DFT results

With r²SCAN+rVV10, we obtain for La4PNSe2 (P2/m) a compression modulus of 85 GPa.
With r²SCAN, we obtain for VFeCoRh (I-4m2) (remark: metallic, and in good metals electrons carry most of the heat) a bulk/shear modulus ratio of 2.44, a longitudinal wave velocity of 5.67 km/s, a speed of sound (transverse waves) of 2.92 km/s, a mean acoustic wave velocity of 3.27 km/s, a Debye temperature (ΘD) of 419 K and a κL,min of 1.2 W m-1 K-1.
With r²SCAN, we obtain for fcc La (Fm-3m) an elastic stiffness constant C11 of 31.8 GPa, an elastic stiffness constant C12 of 18.3 GPa and an elastic stiffness constant C44 of 14.8 GPa. When it is measured, the C11 is 34.5 GPa (fcc, single crystal, 298 K, metastable fcc phase), the C12 is 20.4 GPa (fcc, single crystal, 298 K, metastable fcc phase) and the C44 is 18 GPa (fcc).
Calculations on Hf2Pd (I4/mmm) with r²SCAN yield an ε2^inter(3 eV) of 16 and an ε2^inter(5 eV) of 12.
With r²SCAN+U, we obtain for Li3Ni2SbO6 (C2/m) a shear modulus of 71.2 GPa, a Young's modulus E of 179 GPa, a ν of 0.26, a calculated density of 5.27 g/cm3, an inverse volume compressibility of 119 GPa and a universal anisotropy of 1.2.
With r²SCAN, we obtain for Y2CuZnAs2O2 (P-4m2) a dNN(Y–O) of 2.23 Å, a dNN(Cu–As) of 2.50 Å and a dNN(Zn–As) of 2.50 Å.
Calculations on Y3CoAl3Si2 (P-62m) with r²SCAN yield an Y 4d electron count per atom (filled states) of 2.2, a band center ε_4d − EF of occupied Y states of -2.61 eV, a Co 3d electron count per atom (filled states) of 8.0, a band center ε_3d − EF of occupied Co states of -1.64 eV, an Al 3p electron count per atom (filled states) of 2.2 and a band center ε_3p − EF of occupied Al states of -3.42 eV.
With r²SCAN + SOC, we obtain for In4Sn3O12 (P-1) an Eg (r2SCAN+SOC) of 1.80 eV. Experimentally, In4Sn3O12 (alloy, R-3) has an optical gap of 3.8 eV (film, UV absorption edge).
With r²SCAN, we obtain for La2CoZnIn (P4/mmm) a L* value of 78, an a* coordinate in CIELAB color space of 3, a b* coordinate in CIELAB colour space of 0.00 and a C* (CIELAB color) of 3.
With r²SCAN, we obtain for Y3Zn2Al3 (Cmcm) a DOS at the Fermi level of 0.46 per eV per atom.
Calculations on Ca3RhGa2 (Pnma) with r²SCAN yield an average atomic basin volume of calcium from Bader analysis of 16.4 Å^3, an average atomic basin volume of rhodium from Bader analysis of 31.1 Å^3 and an average atomic basin volume of gallium from Bader analysis of 37.3 Å^3.
With r²SCAN, we obtain for BaOs2O6 (P-31m) a dNN(Os–O) of 1.96 Å and a dNN(Ba–O) of 2.69 Å.
Calculations on Y4CSe3 (I4/mmm) with r²SCAN yield a bandwidth of hyperbolic dispersion of 0.00 eV and a mean imaginary part of the interband dielectric function from 800 to 2500 nm of 6.4.
Calculations on ScFeAl (Imma) with r²SCAN yield an electric field gradient Vzz at Al of 1.64 ×10²¹ V/m², a (Vxx − Vyy)/Vzz at the Al site of 0.79, an absolute value of the nuclear quadrupole coupling constant of aluminum of 5.82 MHz and a highest-frequency Al NQR line of 1.59 MHz.
Calculations on aluminum antimonate (Cmmm) with r²SCAN yield an electron density-of-states effective mass of 0.32 mₑ, a Nc at room temperature of 4.5e+18 cm^-3, a gap to the next-higher conduction band of 3.59 eV, a hole effective mass of 1.4 mₑ, an effective hole mass for density of states calculations of 1.4 mₑ and a valence-band effective DOS at room temperature of 4e+19 cm^-3.
Calculations on ZrTaCu (P4/nmm) with r²SCAN yield a resistivity–mean free path product along the worst axis of 19.5 ×10⁻¹⁶ Ω m².
With r²SCAN, we obtain for LiNiN (Pmc21) a dNN(Ni–N) of 1.71 Å and a dNN(Li–N) of 2.08 Å.
With r²SCAN+rVV10, we obtain for La6As2TeSe3 (C2/m) an ωp of 3.52 eV, a square root of the mean-square Fermi velocity of 5.63 ×10⁵ m/s, a ρλ of 23.5 ×10⁻¹⁶ Ω m², a minimum plasma energy ħω_p of 3.17 eV, a plasma frequency along the direction where it is highest of 3.84 eV and a ρλ along the most favorable axis of 20.4 ×10⁻¹⁶ Ω m².
With r²SCAN, we obtain for In3AlF6 (Fmmm) an In 5s electron count per atom (filled states) of 1.7, a band center ε_5s − E_VBM of occupied In states of -2.08 eV, an In 5p electron count per atom (filled states) of 0.6, a band center ε_5p − E_VBM of occupied In states of -4.03 eV, an Al 3p electron count per atom (filled states) of 0.5 and a band center ε_3p − E_VBM of occupied Al states of -5.68 eV.
Calculations on K3BaAc2O6 (C2/m) with r²SCAN yield an average atomic basin volume of potassium from Bader analysis of 20.7 Å^3, an average atomic basin volume of barium from Bader analysis of 25.0 Å^3, an average atomic basin volume of actinium from Bader analysis of 22.6 Å^3 and an average atomic basin volume of oxygen from Bader analysis of 18.6 Å^3.
Calculations on TlNi2IrO6 (R3) with r²SCAN+U yield an average atomic basin volume of thallium from Bader analysis of 15.8 Å^3, an average atomic basin volume of nickel from Bader analysis of 8.8 Å^3, an average atomic basin volume of iridium from Bader analysis of 11.6 Å^3 and an average atomic basin volume of oxygen from Bader analysis of 11.2 Å^3.
Calculations on SnBi2Se (P21/m) with r²SCAN+rVV10 yield a real part of the dielectric function at 633 nm of -0.31 and an ε″(633 nm) of 14.
With r²SCAN, we obtain for Mg4As3 (I-43d) a R at λ = 450 nm of 39 %, a R at λ = 550 nm of 30 %, a R at λ = 633 nm of 23 % and a R at λ = 650 nm of 22 %.
With r²SCAN+rVV10, we obtain for gallium selenide (C2/m) a shear modulus of 17.4 GPa, a Young's modulus E of 43.5 GPa, a ν of 0.25, a calculated density of 5.00 g/cm3, an inverse volume compressibility of 22.3 GPa and a universal anisotropy of 3.5. In the lab, GaSe (P-6m2) shows a bulk modulus of 35.5 GPa (synchrotron X-ray diffraction in a diamond anvil cell). In the lab, GaSe (hexagonal (lamellar)) shows a density of 5.01 g/cm³.